{"formula": "orthorhombic MgPtCuAu", "sg": "No. 47", "case": "197Au Mössbauer resonance", "xc": "r²SCAN", "quadrupole splitting (Au) [mm/s]": 2.40, "field gradient Vzz (Au) [×10²¹ V/m²]": 21.9, "field gradient's asymmetry (Au)": 0.45}
{"formula": "orthorhombic Rb2BiMoO4(PO4)", "sg": "No. 73", "case": "evaluated at temperature T = 300 K", "xc": "r²SCAN", "four phonon percent of heat carrying phonons scattering": 16, "tunnelling percent of conductivity": 42}
{"formula": "elpasolite Cs2AgSbCl6", "measured": "volume = 30.32 Å³/atom (213 K, diffraction)", "xc": "revTPSS", "volume [Å³/atom]": 31.0}
{"formula": "monoclinic Sr5Zn", "sg": "No. 12", "xc": "r²SCAN", "mean Bader basin volume (Sr) [Å³]": 45.3, "mean Bader basin volume (Zn) [Å³]": 57.4}
{"formula": "trigonal Ge2As2Te5", "sg": "No. 164", "xc": "r2SCAN + SOC", "remark": "The undoped crystal's own electrons and holes change the coefficient by 10 μV/K or more up to 10¹⁸ per cm³ at 300 K, up to 10¹⁹ at 600 K and up to 10²⁰ at 900 K, and the second set's often at heavier doping and lower temperature too. Those values, of which some even have their sign reversed, hang on the gap, and on giving electrons and holes the same relaxation time. r2SCAN usually makes a gap too narrow. HSE06 gives these bands a gap of 0.37 eV", "undoped Seebeck coefficient (a, 300 K) [μV/K]": -37, "undoped Seebeck coefficient (a, 600 K) [μV/K]": -19, "undoped Seebeck coefficient (a, 900 K) [μV/K]": -38, "undoped Seebeck coefficient (c, 900 K) [μV/K]": 77}
{"formula": "monoclinic ZnNiP4O12", "sg": "No. 15", "case": "evaluated at temperature T = 600 K", "xc": "r2SCAN+U", "frequency below which heat is carried in 100 nm grains (50%) [cm-1]": 63, "frequency below which heat is carried in 100 nm grains (90%) [cm-1]": 515}
{"formula": "hexagonal Y3IrPt2In3", "sg": "No. 189", "xc": "r²SCAN", "field gradient Vzz (Ir) [×10²¹ V/m²]": 15.0, "field gradient's asymmetry (Ir)": 0.00, "quadrupole coupling size (Ir) [MHz]": 296, "highest NQR line (Ir) [MHz]": 148}
{"formula": "tetragonal PbTiO3", "case": "using the r²SCAN-relaxed structure", "xc": "G0W0 from PBE", "computed band gap [eV]": 3.39}